| crystal | symmetry | system | lab value | method | remark | result |
|---|---|---|---|---|---|---|
| W2Nb3 | R-3m | - | - | PET-OMAD-S (machine-learned potential) | - | lowest optical phonon at the zone centre (negative if imaginary) 132.9 cm⁻¹ |
| YB2 | I4/mmm | - | - | LDA | - | lowest optical phonon at the zone centre (negative if imaginary) 220.5 cm⁻¹ |
| Nb2Ni | I4/mcm | +2.4% biaxial strain in the (100) plane | - | PBEsol | without LO-TO splitting | highest zone-center phonon frequency 281 cm-1 |
| Ag2Sc3Cd | P4/mmm | - | - | PBEsol | without LO-TO splitting | highest zone-center phonon frequency 216 cm-1 |
| AgCuBa | Amm2 | - | - | HSEsol | - | density of states within about 0.4 eV of the Fermi level 0.369 states/eV per atom; energy of mixing from BaAg2 and BaCu2 in the P6/mmm structure 7.761 meV/atom |
| SnHgAg2Se2S2 | C2 | - | - | HSE06 | - | formation energy -0.33 eV/atom |
| Mo3S3Se2Te | Cm | +1.5% biaxial strain in the (001) plane, other dimensions held | - | SCAN0 | - | theoretical smallest direct gap 2.529 eV |
| half-Heusler YPdSb | F-43m | -2.4% biaxial strain in the (001) plane | - | MS1 | - | volume 22.8 Å³/atom |
| TiNb2RuN2 | Imm2 | on the lattice of TiMo2RuN2 | - | r2SCAN | - | mean distance to the nearest neighbour 2.084 Å; mean distance from the Nb site to its 3 nearest neighbours 2.111 Å |
| Ta5WC6 | C222 | - | - | LDA | - | density of states within about 0.4 eV of the Fermi level 0.419 states/eV per atom |
| Au2ScHgSi2 | P-6m2 | - | - | PBEsol | without LO-TO splitting | highest zone-center phonon frequency 336 cm-1 |
| L10 VIr | P4/mmm | +0.5% biaxial strain in the (100) plane | unstrained VIr (P4/mmm): volume = 14.00 Å³/atom (diffraction) | MACE-MPA-0 (machine-learned potential) | - | volume 13.9 Å³/atom |
| Mo2WS5Te | P3m1 | +1% equibiaxial strain in (0001), other strain components zero | - | GFN1-xTB (tight binding) | doubtful: it relaxed to a cell whose proportions differ from the given one's by over 8% | lowest optical phonon at the zone centre (negative if imaginary) 18.87 cm⁻¹ |
| Ba4CaSe5 | R-3m | - | - | MACE-MPA-0 (machine-learned potential) | - | volume 35.0 Å³/atom |
| LiCdPS4 | I-4 | on the lattice of LiCdPSe4 | - | DD-RSH-CAM | - | theoretical smallest direct gap 5.147 eV |
| In2Ir2Sr | I4/mmm | - | - | PET-OMat-S (machine-learned potential) | - | lowest optical phonon at the zone centre (negative if imaginary) 72.94 cm⁻¹ |
| RhMoV2 | P4/mmm | - | - | MACE-MPA-0 (machine-learned potential) | - | elastic constant C44 76.92 GPa; Poisson's ratio (Hill average) 0.342; longitudinal speed of sound in a polycrystal 6.130 km/s; transverse speed of sound in a polycrystal 3.006 km/s; elastic Debye temperature 414.8 K |
| ordered Cd0.25Zn0.75Se0.5Te0.5 | R3m | uniaxial strain ε = +0.75% along [11-20] | - | HSE06 | - | theoretical smallest direct gap 0.875 eV; energy relative to the unstrained cell 0.283 meV/atom; uniaxial stress, positive in tension 0.439 GPa |
| BaHgBiH | P4/nmm | - | - | r2SCAN | - | formation energy -0.53 eV/atom |
| Tl2SBr6 | Fm-3m | - | - | PBEsol | - | mean electronic relative permittivity 7.280; long-wavelength refractive index (mean over directions) 2.698; birefringence (extraordinary less ordinary index) 0.000 |
| monoclinic NiP2 | C2/c | +3% biaxial strain in the (010) plane | unstrained NiP2 (C2/c): volume = 14.50 Å³/atom (diffraction) | r2SCAN | - | volume 15.4 Å³/atom |
| CuTi | Pmmm | same cell size and shape as TiIr | - | r2SCAN | - | mean distance to the nearest neighbour 2.695 Å; mean distance from the Cu site to its 13 nearest neighbours 2.828 Å |
| Ga4BAs5 | I-4m2 | uniaxial [100] strain of +2%, laterally clamped | - | HSE06 | - | lowest optical phonon at the zone centre (negative if imaginary) 65.73 cm⁻¹ |
| VPtGa | P63/mmc | - | - | PET-OMat-S (machine-learned potential) | not the ground state | elastic constant C44 34.70 GPa; Poisson's ratio (Hill average) 0.358; longitudinal speed of sound in a polycrystal 4.428 km/s; transverse speed of sound in a polycrystal 2.082 km/s; elastic Debye temperature 284.3 K |